First-principles data

formula  symmetry  case  functional  remark  formation energy [eV atom⁻¹]  expt.
MgZrNi2  Fm-3m, No. 225  -  BEEF-vdW  -  -0.4  -
orthorhombic CaZrO3  Pnma  -  LDA  doubtful: it includes the strain energy of another functional's geometry  -3.7  formation enthalpy -1776 kJ/mol, or -3.682 eV/atom (powder, 298.15 K, hydrofluoric acid solution calorimetry)
ordered Zr0.75Ti0.25N  I4/mmm, No. 139  -  HSE06  doubtful: it includes the strain energy of another functional's geometry  -1.8  -
CaPtP  Pmc21  -  LDA  doubtful: it includes the strain energy of another functional's geometry  -1.2  -
Cd6S2SeTe3  Cm, No. 8  -  PET-OMat-S (machine-learned potential)  -  -0.5  -
Lu3Ru2Ge3  Cmcm, No. 63  -  r²SCAN+SOC  doubtful: it includes the strain energy of another functional's geometry  -0.8  -
ordered Hf0.5Zr0.5As0.5P0.5  R3m, No. 160  -  r²SCAN+rVV10  doubtful: it includes the strain energy of another functional's geometry  -1.4  -
ruthenium diselenide  C2/m, No. 12  free-standing 2D crystal, 1L nanosheet  SG4  doubtful: it includes the strain energy of another functional's geometry  -0.3  -
Sc2Se3  R-3m  sheet, 1 layer  LDA  doubtful: it includes the strain energy of another functional's geometry  -1.6  -
Sc6As3Sb2Bi  C2/m, No. 12  -  PET-MAD-S 1.6 (machine-learned potential)  -  -1.3  -
SrAgCu  P-6m2, No. 187  -  r2SCAN  -  -0.1  -
In2Te  C2/m, No. 12  -  HSE06  doubtful: it includes the strain energy of another functional's geometry  -0.2  In2Te (orthorhombic, Pnnm): formation enthalpy -79.9 kJ/mol (298 K)